Computed values

HSE06@PBE gives monoclinic ordered MgSi$_{0.5}$Ge$_{0.5}$O$_3$ (Cm) a theoretical energy band gap of 5.0 eV. DFT-PBE gives orthorhombic CoNiPt (Imm2) a theoretical energy band gap of 0.0 eV. DFT-r2SCAN gives rhombohedral AsIn$_2$N (R3m) a theoretical energy band gap of 0.0 eV. DFT-PBE predicts that the (0001) surface of hexagonal diamond (C) (10.4 Å slab, dangling bonds saturated with H) has a theoretical energy band gap of 2.4 eV. In experiments on C (diamond, Fd-3m), the band gap is 5.45 eV (undoped). HSE06@PBE gives orthorhombic GeO$_5$W (Pmma) a theoretical energy band gap of 2.0 eV. GW (G₀W₀@PBE) predicts that cubic AlCLi (F-43m) has a theoretical energy band gap of 1.5 eV. LAK predicts that orthorhombic Mg$_6$SiSn$_2$ (Immm) has a theoretical energy band gap of 0.2 eV. HSE06@PBE gives t-HfO$_2$ a theoretical energy band gap of 6.4 eV. When HfO2 (phase not stated) is measured, the band gap is 5.9 eV. SCAN predicts that tetragonal AgAl$_2$Cu (P4mm) has a theoretical energy band gap of 0.0 eV. HSE06@PBE predicts that a (11-20)-oriented rhombohedral AlInO$_3$ surface (R3c) (film 10.4 angstroms in thickness) has a theoretical energy band gap of 3.2 eV. DFT-PBEsol predicts that Li3AlGa2O6 (C2/m) has a theoretical energy band gap of 4.5 eV. DFT-PBEsol predicts that a (100)-oriented monoclinic Ge$_2$Si$_2$TaTi surface (C2) (film 8.6 angstroms in thickness) has a theoretical energy band gap of 0.0 eV. DFT-r2SCAN predicts that a (001)-oriented orthorhombic C$_3$Ta$_2$Zr surface (Immm) (film 19.3 angstroms in thickness) has a theoretical energy band gap of 0.0 eV. HSE06@PBE gives rhombohedral ordered In$_{0.5}$Ga$_{0.5}$AlO$_3$ (R3) a theoretical energy band gap of 4.6 eV. DFT-PBEsol predicts that a (001)-oriented monoclinic CoReSi$_2$ surface (P2$_1$) (film 9.3 angstroms in thickness) has a theoretical energy band gap of 0.0 eV. DFT (LDA) gives a (100)-oriented tetragonal ordered MgSn$_{0.5}$Si$_{0.5}$N$_2$ surface (I-4) (film 9.4 angstroms in thickness) a theoretical energy band gap of 0.2 eV. DFT-PBEsol gives a (0001)-oriented rhombohedral Cu$_3$InO$_2$ surface (R-3m) (film 13.0 angstroms in thickness) a theoretical energy band gap of 0.2 eV. HSE06@PBE gives tetragonal ordered Al$_{0.5}$In$_{0.5}$N (P4/mmm) a theoretical energy band gap of 2.4 eV. Experiment gives Al0.5In0.5N (alloy, wurtzite, P63mc) an optical gap of 2.56 eV (film, sputtered on sapphire, degenerate n-type 10^20-10^21 cm-3, Burstein-Moss shifted). WC gives a (10-10)-oriented slab of GeTe (thickness ~7 Å, S replacing the outermost Te atoms) a theoretical energy band gap of 0.0 eV. DFT-r2SCAN predicts that a sheet of Al3In3Se4S2 has a theoretical energy band gap of 2.4 eV. HSE06@PBE predicts that a two-dimensional structure of rhombohedral Sb$_2$Se$_2$Te (R3m) (3-layer) has a theoretical energy band gap of 0.3 eV. HSE06@PBE predicts that vacancy-ordered double perovskite Br$_6$Rb$_2$Te (Fm-3m) has a theoretical energy band gap of 2.7 eV. Experiment gives Br6Rb2Te (Fm-3m) an optical gap of 2.07 eV (powder, UV-visible absorption edge). HSE06@PBE gives a (11-20)-oriented surface of trigonal MoSnCdO₆ (P312) (8.0 Å film) a theoretical energy band gap of 3.5 eV. HSE06@PBE predicts that tetragonal ordered SrSe$_{0.5}$S$_{0.5}$ (P4/mmm) has a theoretical energy band gap of 3.3 eV. PW91 gives the (0001) surface of NaMo3Se3 (P63/m) (8.9 Å film) (remark: doubtful: the gap is so narrow that the bands may be crossed or inverted) a theoretical energy band gap of 0.0 eV. WC gives a (110)-oriented tetragonal Al$_2$Ru surface (I4/mmm) (film 8.8 angstroms in thickness) a theoretical energy band gap of 0.0 eV. In experiments on bulk Al2Ru (Fddd), the band gap is 0.3 eV (polycrystal, 95% dense, Arrhenius fit of resistivity above 500 K). vdW-DF-cx predicts that PtOSe (P3m1) has a theoretical energy band gap of 0.0 eV. PBE+D3(BJ)-ATM predicts that orthorhombic ordered In$_{0.5}$Ga$_{0.5}$P$_{0.75}$As$_{0.25}$ (Cmm2) has a theoretical energy band gap of 0.6 eV. SCAN predicts that monoclinic Al$_2$As$_3$Ga$_4$P$_3$ (Cm) has a theoretical energy band gap of 1.3 eV. DFT-r2SCAN gives rhombohedral BiGa$_2$Sb (R3m) a theoretical energy band gap of 0.0 eV. HSE06@PBE gives tetragonal B$_2$Be$_3$O$_6$ (P4$_2$/mnm) a theoretical energy band gap of 9.6 eV. HSE06@PBE predicts that zinc-blende CSn (F-43m) has a theoretical energy band gap of 1.7 eV.